B2 ScCd in Pm-3m by DFT (PBEsol) -> volume 21.2 Å³/atom
Fe in Fm-3m by PET-OMAD-S (machine-learned potential) -> volume 9.9 Å³/atom; vs observed: volume = 11.58 Å³/atom (diffraction)